Calculations on ordered Al₀.₂₅Ga₀.₇₅N [Pm3̄m] with r2SCAN meta-GGA yield an energy relative to the composition-weighted average of AlN and GaN in their Fm3̄m forms of 28.55 meV per atom.

With vdW-DF-cx, we obtain for breithauptite (nickel antimonide) a near-Fermi-level density of states (DOS, window half-width ≈ 0.4 eV) of 0.536 states/eV per atom.

With PW91, we obtain for Pt-site Ag (Ag_Pt) in L12 Ni₃Pt (sublattice concentration 1/8) a near-Fermi-level density of states (DOS, window half-width ≈ 0.4 eV) of 1.476 states/eV per atom, a spin polarisation near the Fermi level of -60.57 %, a cell spin magnetic moment of 19.01 μB and a maximum local spin moment of 0.702 μB.

Calculations on a neutral O vacancy in AuInO2 [R-3m] (28-atom cell) with DFT (PBEsol) yield a near-Fermi-level density of states (DOS, window half-width ≈ 0.4 eV) of 0.025 states/eV per atom.

Calculations on Zr₃GeO₈ [I4̄2m] with DFT-LDA yield a mean atomic volume of 11 A^3/atom. Experimentally, it has a volume of 10.91 Å³/atom (diffraction).

Calculations on Ge-site Sb (Sb_Ge) in ordered Sn₀.₅Ge₀.₂₅Si₀.₂₅ [R3m] (x_Sb = 25%) with DFT (PBE) yield a near-Fermi-level density of states (DOS, window half-width ≈ 0.4 eV) of 0.245 states/eV per atom.

With PET-OMat-S (machine-learned potential), we obtain for a (100) slab of ordered AgI₀.₅Br₀.₅ [P4/nmm] (8.6 Å thick) an E_surf of -0.1 J m-2.

With PBE+D3(BJ), we obtain for CdCaCl₄ [C2/m] (remark: doubtful) a hole effective mass mh* harmonically averaged over directions of 1.566 m_0.

Calculations on SnPdNiAu [P3m1] with DFT (PBEsol) yield a near-Fermi-level density of states (DOS, window half-width ≈ 0.2 eV) of 0.505 states/eV per atom and an average vF of 4.808 10⁵ m/s.

With DFT (PBEsol), we obtain for Sb-site Ge (Ge_Sb) (4-fold site) in clinocervantite (antimony tetroxide) (sublattice concentration 1/12) a cell spin magnetic moment of 1 μB.

With r2SCAN meta-GGA, we obtain for Ti-site Co (Co_Ti) in H-phase Ti₂CS (sublattice concentration 1/16) a near-Fermi-level density of states (DOS, window half-width ≈ 0.4 eV) of 0.327 states/eV per atom, a spin polarisation near the Fermi level of -3.95 %, a cell spin magnetic moment of 1.885 μB and a maximum local spin moment of 1.749 μB.

With WC, we obtain for a (001) slab of cubic nickel diphosphide (10.8 Å thick) a WF of 4.9 eV.

With DFT (PBEsol), we obtain for a neutral interstitial Cu atom (Cuᵢ) in Ag₁₀SbPS₈ [Cm] (40-atom simulation cell) (remark: doubtful: the moment doesn't fit the electron count, so bands are partly filled on this k-mesh) a cell spin magnetic moment of 0.742 μB and a maximum local spin moment of 0.074 μB.

With DFT (PBEsol), we obtain for a neutral La vacancy defect (v_La) in LaZnKH₆ [P3m1] (54-atom simulation cell, with respect to the elemental phases) a defect formation energy of 6.0 eV.

With r2SCAN+D3(BJ), we obtain for AgP₂VSe₆ [C2] a mean atomic volume of 23 A^3/atom. As measured, AgP2VSe6 (C2) has a volume of 23.35 Å³/atom (diffraction).

Calculations on ordered PbZr₀.₅Ti₀.₅O₃ [Fm3̄m] with DFT (PBEsol) yield a mean electronic dielectric constant ε∞ of 7.639. Experiment gives PbZr0.5Ti0.5O3 (perovskite, P4mm) an electronic permittivity of 5.64 (film, spectroscopic ellipsometry).